Calculated properties

Task: estimate the DFT-PBEsol result for FeB-type LaSi (Pnma).
Answer: volume 24.8 Å³ per atom
In experiments on LaSi (Pnma), the volume is 25.16 Å³/atom (diffraction).